1. rhombohedral ScGa3O6 (space group R3, No. 146), 39% unlike-species pairs, R3 ordering: GGA-PBE (remark: doubtful: it includes the strain energy of another functional's geometry) enthalpy of formation -2.22 eV per atom
2. hexagonal NbP (space group P63/mmc, No. 194): GGA-PBE enthalpy of formation -0.68 eV per atom
3. HgGeCl6, sheet: GGA-PBEsol enthalpy of formation -0.74 eV per atom
4. orthorhombic ReW2NbS8 (space group Pmm2, No. 25): rev-vdW-DF2 enthalpy of formation -1.00 eV per atom
5. rutile-type WO2: GGA-PBEsol enthalpy of formation -1.96 eV per atom; vs measured: WO2 (P21/c): formation enthalpy = -589.6 kJ/mol, or -2.037 eV/atom (298 K, Kubaschewski thermochemical tables)
6. cubic TiHfLaNaO6 (space group F-43m, No. 216): r²SCAN enthalpy of formation -3.43 eV per atom
7. ScGaN2 (space group C2/m): GGA-PBEsol (remark: doubtful: it includes the strain energy of another functional's geometry) enthalpy of formation -1.10 eV per atom
8. monoclinic Nb3TaAs2P2 (space group Cm, No. 8): revPBE (remark: doubtful: it includes the strain energy of another functional's geometry) enthalpy of formation -0.76 eV per atom
9. antiperovskite Sc3BPb: MACE-MPA-0 (machine-learned potential) enthalpy of formation -0.48 eV per atom
10. TmCr4Zn8 (space group I4/mmm): GGA-PBE enthalpy of formation 0.10 eV per atom
11. tetragonal Zn3Mg2O5 (space group I-4m2, No. 119): vdW-DF-cx enthalpy of formation -2.15 eV per atom
12. triclinic FeLi2As2O7 (space group P-1, No. 2): PBE+U enthalpy of formation -1.94 eV per atom
13. orthorhombic TiHfSr2O6 (space group Pmm2, No. 25): GGA-PBEsol enthalpy of formation -3.35 eV per atom
14. hexagonal CuCo (space group P63/mmc, No. 194): DFT-LDA (remark: doubtful: it includes the strain energy of another functional's geometry) enthalpy of formation 0.18 eV per atom
15. rhombohedral Zn6CdSe3Te4 (space group R3m, No. 160): GGA-PBEsol enthalpy of formation -0.47 eV per atom
16. monoclinic Pt4SSe4Te3 (space group Cm, No. 8): PBE+D3(BJ) enthalpy of formation -0.36 eV per atom
17. HfWVC3 (space group P-3m1), P-3m1 order with 33% unlike pairs: GGA-PBE enthalpy of formation -0.42 eV per atom
18. orthorhombic FeMnSeTe (space group Pmm2, No. 25): rev-vdW-DF2 enthalpy of formation -0.18 eV per atom
19. rhombohedral TiSiC2 (space group R3m, No. 160): r²SCAN enthalpy of formation -0.23 eV per atom
20. tetragonal AlMnY (space group P4/nmm, No. 129): PET-OMat-S (machine-learned potential) enthalpy of formation -0.21 eV per atom
21. TaMoMn4 (space group P63/mmc): GGA-PBE enthalpy of formation -0.11 eV per atom
22. trigonal Sn2GeSe3 (space group P-3m1, No. 164): GGA-PBE enthalpy of formation -0.36 eV per atom
23. tetragonal VSr2ScO6 (space group P4/mmm, No. 123): TPSS (remark: doubtful: it includes the strain energy of another functional's geometry) enthalpy of formation -2.94 eV per atom
24. TaCrN2 (space group P-6): GGA-PBE enthalpy of formation -0.59 eV per atom
25. rhombohedral TiBaO3: rSCAN enthalpy of formation -3.42 eV per atom; vs measured: TiBaO3 (P4mm): formation enthalpy = -1659.8 kJ/mol, or -3.4405 eV/atom (298 K)
26. RbLiMnO2 (space group C2/m): PBE+U enthalpy of formation -1.84 eV per atom
27. triclinic Hf2Mg4SiGeN8 (space group P1, No. 1): RPBE (remark: doubtful: it includes the strain energy of another functional's geometry) enthalpy of formation -0.81 eV per atom
28. In2AlGaN3As (space group Cm): GGA-PBEsol enthalpy of formation -0.23 eV per atom
29. trigonal Hg2Cd2S3Se (space group P3m1, No. 156): GGA-PBEsol enthalpy of formation -0.39 eV per atom
30. orthorhombic Sb3N5 (space group Cmcm, No. 63): SevenNet-l3i5 (machine-learned potential) enthalpy of formation 0.62 eV per atom
31. Ti2GeO2 (space group I-4m2): DFT-LDA enthalpy of formation -1.77 eV per atom
32. wurtzite BN: GGA-PBE enthalpy of formation -1.44 eV per atom; vs measured: formation enthalpy = -262 kJ/mol, or -1.36 eV/atom (w-BN (wurtzitic), 298 K, derived from measured w-BN to h-BN transformation enthalpy, differential scanning calorimetry)